DFT results

With HSE06, we obtain for Co₃RuSc₄ (P4/mmm) a calculated band-gap energy of 0.0 eV.

Calculations on Cr₂TaB₄ (Immm) with MN12-L yield a DOS within ~0.2 eV of E_F of 0.608 states/eV per atom.

Calculations on Zn₂BeMgS₄ (I-42m) with PBEsol yield a hole effective mass m_h* harmonically averaged over directions of 0.464 mₑ, a shear modulus (VRH average) of 33.69 GPa, a Hill Young's modulus E_H of 88.18 GPa, a C11 of 110.6 GPa and a C12 of 62.93 GPa.

With GAM, we obtain for CuVF6 (R-3) a heat of formation of -2.4 eV atom⁻¹.

Calculations on SnAlCu₆ (P-6m2) (lattice parameters set to Cu₆InSn values) with LAK yield a DOS within ~0.2 eV of E_F of 0.314 states/eV per atom.

With HSE06, we obtain for In₄AuP₂ (C2/m) (lattice parameters set to AuSn₄P₂ values) a calculated band-gap energy of 0.0 eV.

With PBEsol, we obtain for Ag₃ZrS₄ (P-43m) a B_0 of 27 GPa.

With LDA, we obtain for AlFe₂Cr (F-43m) (remark: doubtful) a DOS within ~0.2 eV of E_F of 0.742 states/eV per atom, an average Fermi velocity of 2.390 10⁵ m/s, a spin polarisation near the Fermi level of -39.84 % and a largest single-site spin moment (m_max) of 1.925 Bohr magnetons.

Calculations on α-Si₃N₄ with GLLB-SC yield a calculated band-gap energy of 7.6 eV. Experimentally, Si3N4 (P31c) has an optical gap of 5.6 eV (powder, diffuse reflectance edge).

Calculations on L12 Ir₃Ti with r2SCAN yield a DOS within ~0.2 eV of E_F of 0.657 states/eV per atom and an average Fermi velocity of 4.880 10⁵ m/s.

Calculations on PtTiO₄ (P2/m) with LDA yield a DOS within ~0.4 eV of E_F of 0.141 states/eV per atom.

Calculations on CrCdInBr₆ (P312) with SevenNet-l3i5 (machine-learned potential) yield a B_0 of 15 GPa.

With rev-vdW-DF2, we obtain for ZrTaSTe₃ (P3m1) (remark: without LO-TO splitting) a top zone-centre optical mode of 288 1/cm.

With PBEsol, we obtain for Ca₂CN₂H₂ (P-3m1) a lowest optical phonon frequency at Γ (imaginary shown as negative) of 95.47 1/cm, an average electronic part of the relative permittivity of 3.703, a long-wavelength index of refraction (isotropic average) of 1.924 and an optical anisotropy Δn (n_e − n_o) of 0.332.

Calculations on S (P-1) with rev-vdW-DF2 yield a volume per atom of 26 Å^3/atom. Experimentally, S (Fddd) has a volume of 26.15 Å³/atom (293 K, diffraction).

With HSE06, we obtain for AuCsSe₂ (P4/mbm) (external pressure of 2 GPa) a calculated band-gap energy of 1.7 eV.

With SevenNet-l3i5 (machine-learned potential), we obtain for AgLaOSe (P4/nmm) a shear modulus (VRH average) of 26.73 GPa, a Hill Young's modulus E_H of 70.69 GPa, a C11 of 125.8 GPa, a C12 of 55.12 GPa, a C13 of 45.92 GPa and a C33 of 75.20 GPa.

With MGGAC, we obtain for CH₇In₃O (P-1) an electron band mass of 0.70 mₑ.

With rVV10, we obtain for CS₁₄ (R-3m) (external pressure of 2 GPa) an electron band mass of 0.46 mₑ.

With rSCAN, we obtain for ZnLiNaS₂ (P3m1) (ε_biax = +1.5% in the (0001) plane) a hole effective mass m_h* harmonically averaged over directions of 0.791 mₑ, a strain energy per atom of 2.818 meV per atom and a mean biaxial stress (tension positive) of 1.699 GPa.

With PBEsol, we obtain for Ag₃Ni₁₂Fe (P4/mmm) a net magnetization of 0.5 μB per atom.

With HSE06, we obtain for MnGeO2 (Cmc21) (+2% biaxial strain in the (010) plane, other dimensions held) a calculated minimum direct band gap of 2.687 eV and a largest single-site spin moment (m_max) of 4.486 Bohr magnetons.

Calculations on C₈H₆BrN (P-1) with SOGGA11 (remark: doubtful) yield a hole effective mass m_h* harmonically averaged over directions of 4.409 mₑ.

Calculations on VAg₃Se₄ (Ima2) with r2SCAN (remark: doubtful: it includes the strain energy of another functional's geometry) yield a heat of formation of -0.2 eV atom⁻¹.

With PBEsol, we obtain for Ge2Si (I4/mcm) a DOS within ~0.2 eV of E_F of 0.410 states/eV per atom.

With DD-PBE0, we obtain for ULi₄Cs₂O₆ (P-3m1) a calculated minimum direct band gap of 5.375 eV.

Calculations on AlCuF₄ (P-43m) (external pressure of 6 GPa) with PBEsol (remark: doubtful) yield a hole effective mass m_h* harmonically averaged over directions of 7.276 mₑ.

With LDA, we obtain for SnSbO₄ (I-4m2) (lattice parameters set to SnBiO₄ values) a DOS within ~0.2 eV of E_F of 0.220 states/eV per atom.

With r²SCAN+rVV10, we obtain for PdGeS₃ (C2/m) a lattice constant a of 14.17 Å, a cell parameter along the b axis of 3.462 Å, a c-axis lattice parameter of 9.098 Å, a crystallographic density D_x of 4.282 g cm⁻³, an average nearest-neighbor distance ⟨d_NN⟩ of 2.252 Å and a β (conventional cell) of 106.9 degrees. In the lab, PdGeS3 (C2/m) shows a = 14.217, b = 3.453, c = 9.079 Å (cell quoted from ICSD entry 408505, on the paper's own axes). In the lab, PdGeS3 (monoclinic) shows a density of 4.298 g/cm³ (X-ray density).

With HSE06, we obtain for Ag4Hg2SiGeSe4Te4 (C2) a volume per atom of 29 Å^3/atom.

Calculations on fluorite-type AmO₂ with AM05+U yield a net magnetization of 1.7 μB per atom.

Calculations on Sr2PdPt5Al4 (Cmmm) with LDA (remark: doubtful) yield a DOS within ~0.4 eV of E_F of 0.260 states/eV per atom.